First-principles data

monoclinic Li11ZrAs5 [Cm]; r2SCAN, of the electrons alone, at long wavelengths; birefringence Δn 0.154; refractive index 2.771
chalcopyrite LiGaTe2; r2SCANh, of the electrons alone, at long wavelengths; birefringence Δn 0.099; refractive index 2.515
triclinic K4MnO4 [P-1]; HSE06, on the structure from r2SCAN, of the electrons alone, at long wavelengths; birefringence Δn 0.059; refractive index 1.674
Ca3AlN3 [P21/c]; r2SCAN, of the electrons alone, at long wavelengths; birefringence Δn 0.040; refractive index 2.296
trirutile-type Li2TiF6; r2SCAN0, of the electrons alone, at long wavelengths; birefringence Δn 0.020; refractive index 1.492
Al2VO5 [Cmcm]; HSE06, on the structure from r2SCAN+U, of the electrons alone, at long wavelengths; birefringence Δn 0.115; refractive index 1.979
tetragonal β-Bi2O3; r2SCANh, of the electrons alone, at long wavelengths; birefringence Δn 0.020; refractive index 2.315; vs observed: Bi2O3 (monoclinic, P21/c): refractive index 2.45 (at 589 nm, only one index listed)
monoclinic ordered ZrSe1.5S1.5 [Pm]; r2SCAN, of the electrons alone, at long wavelengths; birefringence Δn 0.741; refractive index 2.812
monoclinic La2W2O9 [P2_1/c]; r2SCAN+U, of the electrons alone, at long wavelengths; birefringence Δn 0.110; refractive index 2.158
beta-Sr2SiO4 [P21/c]; r2SCAN, of the electrons alone, at long wavelengths; birefringence Δn 0.028; refractive index 1.753; vs observed: refractive index 1.727 (at 656 nm, middle principal value, dispersion immersion method)
NaZnAsO4 [P63]; r2SCANh, of the electrons alone, at long wavelengths; birefringence Δn 0.029; refractive index 1.645
monoclinic Rb2Ge2S5 [C2/c]; r2SCANh, of the electrons alone, at long wavelengths; birefringence Δn 0.029; refractive index 1.874